First-principles data

HSE06 gives tetragonal BiNa$_{3}$O$_{4}$ [I$\bar{4}$2m] a calculated smallest direct gap of 3.028 eV. Measurements on BiNa3O4 (monoclinic, P2/c) find a band gap of 2.61 eV (powder).
r2SCAN gives orthorhombic HfO$_{8}$SiZr$_{2}$ [Amm2] a calculated smallest direct gap of 4.175 eV.
HSE06 predicts that orthorhombic ordered PbS$_{0.75}$Se$_{0.25}$ [Cmmm] (-3% biaxial strain in the (001) plane) has a calculated smallest direct gap of 0.723 eV.
PBE+D3(BJ) gives trigonal AlGaSSe [P3m1] (+2.4% biaxial strain in the (0001) plane, other dimensions held) a calculated smallest direct gap of 1.210 eV.